{"formula": "orthorhombic ordered GaP0.4As0.6 (100)", "sg": "No. 44", "case": "3.9 Å thin film", "xc": "GGA-PBEsol", "average nearest-neighbour interatomic distance [Å]": 2.332, "slab thickness between the outermost nuclei [Å]": 2.790, "separation of the closest pair of atoms [Å]": 2.288}
{"formula": "zinc orthosilicate-II", "case": "Vac_Zn⁰, supercell size: 28 atoms, reference: pure elements", "xc": "GGA-PBE", "defect formation enthalpy ΔHf [eV]": 6.1}
{"formula": "orthorhombic silicon dioxide (SiO2)", "sg": "No. 33", "case": "(010) facet, 14.1 Å thin film", "experiment": "SiO2 (phase not stated): mean surface energy 0.3 J/m²", "xc": "SevenNet-0 (machine-learned potential)", "specific surface energy [J m⁻²]": 1.9}
{"formula": "layered LiTiO2", "case": "Vac_O⁰, calculated in a cell of 28 atoms", "xc": "WC", "DOS within ~0.4 eV of EF [states/eV per atom]": 0.382}
{"formula": "AlSb", "sg": "F-43m", "case": "(110) surface, 19.8 Å film", "experiment": "electron affinity 3.6 eV ((110) face, photoelectric threshold minus the band gap)", "xc": "HSE06@PBE", "CBM depth below vacuum [eV]": 3.9}
{"formula": "tetragonal Pt2AgZn", "sg": "No. 123", "case": "Au_Ag, 1 in every 8 substituted", "xc": "GGA-PBE", "a [Å]": 2.866, "c-axis length [Å]": 7.594, "average distance from the dopant site to its 12 nearest neighbors [Å]": 2.889, "relative change in mean atomic volume [%]": 0.040}
{"formula": "cubic BaCl2", "sg": "Fm-3m", "case": "(111) surface, 4.2 Å film", "xc": "GGA-PBEsol", "computed band gap [eV]": 5.2}
{"formula": "rhombohedral Y2ScAlO6", "sg": "No. 146", "xc": "r²SCAN", "computed widest band gap in the vicinity of the Fermi level [eV]": 5.307, "computed ε(lowest unoccupied) − ε(highest occupied) [eV]": 5.307}
{"formula": "tetragonal Tc2Al", "sg": "No. 139", "case": "Vac_Al⁰, calculated in a cell of 27 atoms", "xc": "AM05", "DOS within ~0.4 eV of EF [states/eV per atom]": 0.523}
{"formula": "L12 Fe3Pd (111)", "sg": "No. 221", "case": "8.6 Å thin film", "xc": "GGA-PBE", "average nearest-neighbour interatomic distance [Å]": 2.594, "slab thickness between the outermost nuclei [Å]": 6.535, "separation of the closest pair of atoms [Å]": 2.569}
{"formula": "tetragonal sodium ozonide (NaO3)", "sg": "No. 140", "xc": "GGA-PBE", "a [Å]": 8.203, "c-axis length [Å]": 6.079, "density ρ [g/cm3]": 2.305, "average nearest-neighbour interatomic distance [Å]": 1.675, "average bond length from Na to its 8 closest atoms [Å]": 2.589}
{"formula": "ZnO", "sg": "Pm-3n", "experiment": "ZnO (P63mc): volume 11.80 Å³/atom (diffraction)", "xc": "rigid-ion Morse (force field)", "volume [Å³ per atom]": 14}
{"formula": "NaLiTaNbO6", "sg": "C2", "case": "neutral O vacancy (site 1 of 3), 30-atom cell, from the pure elements", "xc": "GGA-PBEsol", "defect formation enthalpy ΔHf [eV]": 5.9}
{"formula": "trigonal carbon dioxide (CO2)", "sg": "No. 152", "case": "(0001) facet, 7.7 Å thin film", "xc": "GGA-PBE", "computed band gap [eV]": 5.3}
{"formula": "clinopyroxene magnesium metagermanate", "sg": "No. 15", "experiment": "volume 10.88 Å³/atom (293 K, diffraction)", "xc": "MACE-MPA-0 (machine-learned potential)", "volume [Å³ per atom]": 11}
{"formula": "Nb2CAs MAX phase", "sg": "P63/mmc", "experiment": "a = 3.31, c = 11.9 Å (MAX phase)", "xc": "r²SCAN", "a [Å]": 3.345, "c-axis length [Å]": 11.87}